## hafnium oxide, (001) film, ~8 Å thick, outermost Hf replaced by Zr
HSE06@PBE results
calculated band gap: 4.92 eV

## MgSnN2 in R3m, (11-20) surface, 5.1 Å film
DFT-LDA results
remark: doubtful: the gap is so narrow that the bands may be crossed or inverted
calculated band gap: 0.05 eV
lab value: bulk MgSnN2 (alloy, Fm-3m): band gap = 2.3 eV

## AlCu, (001) film, approximately 13 Å thick, indexed in the unit cell of the ordered structure
DFT (PBE) results
calculated band gap: 0.00 eV

## 3C-silicon carbide
DFT (PBEsol) results
calculated band gap: 1.24 eV
lab value: band gap = 2.2 eV (3C, bulk)

## L12 LaPb<sub>3</sub>, (111) facet, film 5.7 angstroms in thickness
revPBE results
calculated band gap: 0.00 eV
lab value: bulk LaPb3 (Pm-3m): band gap = 0 eV (a metal, no gap)

## Al<sub>2</sub>Pd in Fm-3m, cubic, (311) facet, film 3.6 angstroms in thickness
r2SCAN meta-GGA results
calculated band gap: 0.00 eV

## ZnCl2 in I-42d, (110) surface, 6.2 Å film
HSE06@PBE results
calculated band gap: 5.35 eV

## CuPt-ordered InP<sub>0.5</sub>As<sub>0.5</sub>, (11-20) facet, film 6.3 angstroms in thickness
rSCAN results
calculated band gap: 0.80 eV

## 1T-platinum diselenide, sheet, 2L
PBE+D3(BJ) results
calculated band gap: 0.21 eV
lab value: PtSe2 (1T, P-3m1): optical gap = 0.75 eV (few layers, 2 layers, 300 K, spectroscopic ellipsometry)

## cadmium telluride, (110) film, ~12 Å thick, outermost Te replaced by S
HSE06@PBE results
calculated band gap: 1.40 eV

## monoclinic gallium oxide, (100) facet, film 17.9 angstroms in thickness
HSE06@PBE results
calculated band gap: 3.96 eV
lab value: bulk Ga2O3 (β, C2/m): optical gap = 4.7 eV (single crystal, (100) face, UV transmission)

## Al<sub>4</sub>CuRu in R-3m, rhombohedral, (11-20) facet, film 6.2 angstroms in thickness
DFT (PBE) results
calculated band gap: 0.00 eV

## zirconium germanate, (001) film, ~11 Å thick, outermost O replaced by S
DFT (PBE) results
calculated band gap: 1.11 eV

## ordered SnS<sub>1.4</sub>Se<sub>0.6</sub>, sheet
DFT (PBE) results
calculated band gap: 1.01 eV

## ordered GeS<sub>0.25</sub>Se<sub>0.25</sub>Te<sub>0.5</sub> in P2<sub>1</sub>/m, monoclinic
HSE06 hybrid DFT results
calculated band gap: 0.67 eV

## AgBiO2 in C2/m, (010) surface, 5.3 Å film
HSE06 hybrid DFT results
calculated band gap: 2.18 eV

## platinum disulfide, sheet
HSE03 results
calculated band gap: 2.44 eV

## KLaO<sub>6</sub>Ti<sub>2</sub> in I-42m, tetragonal, (100) facet, film 5.5 angstroms in thickness
r²SCAN+rVV10 results
calculated band gap: 3.50 eV

## WNbV2O8 in Pmmm
DFT (PBE) results
calculated band gap: 0.00 eV

## Mg<sub>3</sub>SeTe<sub>2</sub> in P6<sub>3</sub>mc, hexagonal, (10-10) facet, film 3.9 angstroms in thickness
HSE06@PBE results
calculated band gap: 3.40 eV

## Ga<sub>2</sub>N<sub>6</sub>Sc<sub>3</sub>Y in Pmm2, orthorhombic
RPBE results
calculated band gap: 0.91 eV

## rock-salt LaSe in Fm-3m, (001) surface, 18.3 Å film
DFT (PBEsol) results
calculated band gap: 0.00 eV
lab value: bulk LaSe (NaCl type, Fm-3m): band gap = 0 eV (a metal, no gap)

## AsIn<sub>2</sub>N in P4/mmm, tetragonal
vdW-DF-C09 results
calculated band gap: 0.00 eV

## Cd<sub>2</sub>Cu<sub>3</sub>MgP<sub>4</sub> in P-42m, tetragonal
LAK results
calculated band gap: 0.00 eV